DFT results

Q: What does DFT-r2SCAN give for Ta2VMoC4 (space group P63/mmc, #194)?
A: The largest atomic moment is 0.69 μB, the magnetisation is 0.00 T, the size of the spin polarisation at Fermi level is 0.00 % and the lead of parallel spins over the best other order is -32 meV per magnetic atom.

Task: estimate the DFT-HSE06 result for Ge2SiN4 (space group P21/m, #11) (temperature: 300).
Answer: lattice thermal conductivity in its best direction at 300 K by the Boltzmann equation in HSE06 133.02 W/(m K), mean lattice thermal conductivity with one isotope of each element at 300 K by the Boltzmann equation in HSE06 92.05 W/(m K), share of the heat-carrying phonons' scattering that is by four-phonon collisions at 300 K by the Boltzmann equation in HSE06 3.0 %, free path beyond which half of the heat is carried at 300 K by the Boltzmann equation in HSE06 186.7 nm, lattice thermal conductivity along a at 300 K by the Boltzmann equation in HSE06 54.41 W/(m K) and lattice thermal conductivity along b at 300 K by the Boltzmann equation in HSE06 133.02 W/(m K)

Task: estimate the DFT-r2SCAN result for BOF (space group Pnma).
Answer: net moment 0.0 μB/atom

Task: estimate the DFT-r2SCAN result for Mg3MoAs2S2 (space group P63/mmc, #194).
Answer: shear modulus 60 GPa and Young's modulus 148 GPa

Task: estimate the r2SCAN+U with independent particles and r2SCAN+U's gap, at long wavelengths result for MnPtO4 (space group P2/c) (gap: own, wavelength: 589, thickness: 500).
Answer: long-wave refractive index by independent particles 3.31 and long-wave birefringence by independent particles 0.111

Task: estimate the DFT-r2SCAN result for Ca2Cu3Zn8Al6 (space group R-3m, #166).
Answer: energy of formation -0.3 eV/atom

Q: What does r2SCAN+rVV10 give for the (110) surface of CF4 (space group I-43m, #217)?
A: The surface energy is 0.1 J/m2.

Q: What does r2SCAN+U give for Cs4KNiO4 (space group P21/c, #14)?
A: The energy above competing phases is 48 meV/atom.

Q: What does r2SCAN+U give for the (001) surface of CdMnAlF7 (space group P21/m)?
A: The surface energy is 0.6 J/m2.

Q: What does r2SCANh give for In2O3 (space group Pbcn, #60)?
A: The volume is 12 Å³/atom.
When In2O3 (R-3c) is measured, the volume is 12.61 Å³/atom (diffraction).

Q: What does DFT-r2SCAN give for DyPdCuSi2 (space group I-4m2, #119)?
A: The shear modulus is 68 GPa and the Young's modulus is 176 GPa.

Q: What does Meep, on r2SCAN with the gap of G₀W₀@r2SCAN give for marcasite-type RuTe2 (space group Pnnm) (gap: G0W0, wavelength: 365, period: 100, width: 30, height: 150)?
A: The wire-grid extinction ratio at 365 nm is 50.1 dB and the wire-grid transmittance at 365 nm is 59 %.